compound, symmetry, system, measured, functional, remark, result
MgH4O2Br2, C2/m, -, -, DFT-PBEsol, -, formation energy -1.33 eV atom⁻¹
As4Se4Br3Cl, Cm, -, -, PET-MAD-S 1.6+D3(BJ) (machine-learned potential), -, GH 16.94 GPa; Young's modulus (Voigt–Reuss–Hill average) 41.79 GPa; isotropic Poisson ratio (VRH) 0.234
Zn2SiO4, I-42m, -0.5% uniaxial strain along [001], unstrained Zn2SiO4 (R-3): volume 12.46 Å³/atom (diffraction), mBEEF, -, volume 12.5 Å3/atom
RbBrF2, R-3m, -0.75% biaxial strain in the (0001) plane, -, HISS, -, volume 27.2 Å3/atom
MgGeO3, R32, -, "MgGeO3 (C2/c): volume 10.88 Å³/atom (293 K, diffraction)", DFT-PBEsol, -, volume 9.7 Å3/atom
TiWN2, Pmmn, -, -, r²SCAN+rVV10, -, average DOS within approximately ±0.2 eV of the Fermi level 0.159 states/eV per atom
LaIr2Al2, I4/mmm, -, -, MACE-MPA-0 (machine-learned potential), without LO-TO splitting, highest optical phonon frequency at Γ 344 cm-1
Ca2PdPtH8, C2/m, -, -, PET-OMAD-S (machine-learned potential), doubtful: it relaxed to a cell whose proportions differ from the given one's by over 8%, GH 16.11 GPa; Young's modulus (Voigt–Reuss–Hill average) 43.07 GPa; highest zone-center phonon frequency of the computed cell 2093 cm-1; excess enthalpy over a mechanical mixture of Immm CaPtH4 and Immm CaPdH4 0.764 meV atom⁻¹; isotropic Poisson ratio (VRH) 0.337; aggregate compressional wave velocity VP 3.549 km s⁻¹
La2Ag2SiAl, P3m1, -, -, BEEF-vdW, -, volume 25.0 Å3/atom
Fe3Co4Ge, P4/mmm, at 2 GPa, -, DFT (r2SCAN), -, a 4.014 Å; length of lattice vector c 5.686 Å; mass per unit volume 8.627 g/cc; avg. NN distance rNN 2.452 Å; shortest Fe–neighbor distance in the first coordination shell 2.445 Å; maximum first-shell bond length around iron 2.474 Å
ScGa2, P6/mmm, -, -, DFT (LDA), doubtful: it includes the strain energy of another functional's geometry, formation energy -0.64 eV atom⁻¹
Hf3ZrN4, Cmmm, -, -, DFT-PBEsol, -, compression modulus 280 GPa
HfSSe, C2/m, on the lattice of PtSSe, -, optPBE-vdW, -, lowest optical-branch frequency at the BZ center (negative for an imaginary mode) 52.84 cm-1
RhCu7, P4/mmm, -, -, GFN1-xTB (tight binding), -, volume 13.8 Å3/atom
CaYGe2, Amm2, -, -, hybrid DFT (HSE06), doubtful: it includes the strain energy of another functional's geometry, formation energy -0.78 eV atom⁻¹
MgAg2Cu, I4/mmm, -, -, DFT (LDA), -, average DOS within approximately ±0.2 eV of the Fermi level 0.286 states/eV per atom; average electron speed at the Fermi level 12.11 10⁵ m/s
CdAlAsSe, R3m, -2% biaxial strain in the (0001) plane, -, hybrid DFT (HSE06), -, calculated band-gap energy 1.95 eV
HgIn2Te3Se, Cm, -, -, DFT (r2SCAN), -, reciprocal of the direction-averaged inverse hole effective mass 0.483 m_e; highest zone-center phonon frequency of the computed cell 190.2 cm-1; excess enthalpy over a mechanical mixture of P-42m HgIn2Se4 and P-42m HgIn2Te4 7.115 meV atom⁻¹
Ti2C, P-3m1, -, -, MACE-MPA-0 (machine-learned potential), -, volume 13.3 Å3/atom
NaIBr2, P6_3/mmc, -, -, vdW-DF3-opt1, -, volume 35.4 Å3/atom
YOs2Si2, I4/mmm, -, -, DFT-PBEsol, -, volume 16.4 Å3/atom
GaAl2BP4, Pm, -, -, DSH, -, calculated band-gap energy 1.75 eV
CuRh2Pt, I4/mmm, -, -, DFT (r2SCAN), -, formation energy -0.02 eV atom⁻¹
Mg2Al2Te4Se, P-3m1, -, -, ωB97X, -, calculated lowest direct bandgap 6.119 eV
Te4Sb3AsBr4, Cm, -, -, r²SCAN+D3(BJ), -, GH 9.68 GPa; Young's modulus (Voigt–Reuss–Hill average) 24.76 GPa; isotropic Poisson ratio (VRH) 0.279
Au5AgZn, P4/mmm, -, -, HISS+SOC, -, average DOS within approximately ±0.2 eV of the Fermi level 0.200 states/eV per atom
Be3HgTe4, P-43m, -3% biaxial strain in the (110) plane, -, B3PW91, -, calculated lowest direct bandgap 1.912 eV
SrLaAg2Ga2, P-3m1, "+2.4% uniaxial strain along [11-20], other dimensions held", -, PET-OMAD-S (machine-learned potential), -, E_strained − E_unstrained 4.126 meV atom⁻¹; stress along the uniaxial loading direction (positive for tension) 2.195 GPa
BaAu2SiS3Se, P1, -, -, r²SCAN+D3(BJ)-ATM, -, conduction-band effective mass 0.32 m_e
β-Ga2Se3, Cc, +1.5% biaxial strain in the (010) plane, unstrained Ga2Se3 (Cc): band gap 2.28 eV (optical absorption edge), GLLB-SC, -, calculated lowest direct bandgap 2.181 eV
BaPtInSn2, Imm2, -, -, optB88-vdW, -, average DOS within approximately ±0.2 eV of the Fermi level 0.442 states/eV per atom
BiCu2Sn4, R-3m, -, -, hybrid DFT (HSE06), -, volume 24.2 Å3/atom